Formula & Symmetry & Case & experiment & Functional & Remark & Result \\
\hline
2H-LiNbS2 & - & neutral antisite lithium on the niobium sublattice, 32-atom simulation cell & - & PBE & - & mean outward relaxation of the nearest neighbours around the defect 0.016 Å; maximum displacement of a host atom from its unrelaxed position 0.078 Å \\
skutterudite FeSb3 & - & neutral iron vacancy, 32-atom simulation cell, Fe-rich chemical potentials & - & PBE & - & formation enthalpy 1.1 eV \\
NbSe2 & P63/mmc & neutral Se vacancy, 24-atom cell, Nb-rich & - & PET-MAD-S 1.6 (machine-learned potential) & doubtful: it includes the strain energy of another functional's geometry & formation enthalpy 1.2 eV \\
MgZnSnSiO6 & R3 & - & - & MACE-MPA-0 (machine-learned potential) & - & cell volume per atom 11 Å³/atom \\
In3 N4 Y1 & #47 & lead on the indium site (site 1 of 2), 8.33% Pb doping & - & PBE & - & DOS near EF (about ±0.4 eV) 0.081 states/eV per atom \\
Ge1 Si3 Ta1 Ti3 & #25 & - & - & r2SCAN & - & lattice constant a 3.597 Å; unit-cell edge length b 4.482 Å; lattice parameter c 7.513 Å \\
Ge1 Si1 W1 & #59 & (010) surface, t_film = 12.1 Å & - & PBEsol & - & DOS near EF (about ±0.2 eV) 0.657 states/eV per atom \\
cubic PbTiO3 & #221 & - & PbTiO3 (P4mm): volume 12.68 Å³/atom (298 K, diffraction) & PBE & - & cell volume per atom 13 Å³/atom \\
Al3 Pt2 & #164 & neutral aluminum vacancy (6-fold site), 45-atom simulation cell & - & PBE & - & DOS near EF (about ±0.4 eV) 0.226 states/eV per atom \\
Ru1 Sc1 & #166 & neutral antisite scandium on the ruthenium sublattice, 32-atom supercell at +2% (111) epitaxial strain & - & r2SCAN & - & DOS near EF (about ±0.4 eV) 0.623 states/eV per atom \\
CoAgAl2 & P4mm & (110) surface, 4.5 Å film & - & EAM (force field) & - & surface formation energy 1.1 J m-2 \\
Al1 Ga1 N3 Sc1 & #44 & (010) surface, t_film = 6.6 Å & - & PBE & - & surface formation energy 0.9 J m-2 \\
Cl5 Cs2 F1 Si1 & #107 & - & - & r2SCAN+rVV10 & - & CBM effective mass 0.66 mₑ \\
Au2 Cu1 Sn3 & #162 & - & - & PET-OMat-S (machine-learned potential) & - & ΔHf -0.2 eV per atom \\
ordered Mg0.5Zn0.5O & #156 & - & - & SevenNet-l3i5 (machine-learned potential) & - & cell volume per atom 12 Å³/atom \\
Li4NCl & R-3m & (11-20) surface, 3.6 Å film & - & r2SCAN & - & ionization potential (IP) 2.8 eV \\
ordered Mg0.8Zn0.2O & #12 & (100) surface, t_film = 8.6 Å & - & PBEsol & - & mean NN distance 1.963 Å; film thickness t from the outermost nuclear positions 7.683 Å; minimum nearest-neighbour distance 1.871 Å \\
Ag2CuSn & P21/m & (010) surface, 4.6 Å film & - & RPBE & doubtful: it includes the strain energy of another functional's geometry & surface formation energy 0.6 J m-2 \\
Co1 Fe4 & #12 & (100) surface, t_film = 6.9 Å & - & CHGNet 0.3.0 (machine-learned potential) & - & surface formation energy 1.6 J m-2 \\
Li1 O1 & #189 & neutral oxygen vacancy (site 1 of 2), 36-atom simulation cell, Li-rich chemical potentials & - & revPBE & - & formation enthalpy -2.3 eV \\
Al2GaAs3 & Imm2 & (010) surface, 18.3 Å film & - & HSE06@PBE & - & E_vac − E_CBM 3.9 eV \\
MnP-type PtSi & - & (010) surface, t_film = 7.3 Å & - & PBE & - & mean NN distance 2.390 Å; film thickness t from the outermost nuclear positions 5.395 Å; minimum nearest-neighbour distance 2.362 Å \\
MnFe2Pd2Ni7 & Pm & - & - & LDA & doubtful: it includes the strain energy of another functional's geometry & ΔHf 0.0 eV per atom \\
CsCl-type CoAl & - & (110) surface, t_film = 10.0 Å & - & PBE & doubtful: it includes the strain energy of another functional's geometry & surface formation energy 2.1 J m-2 \\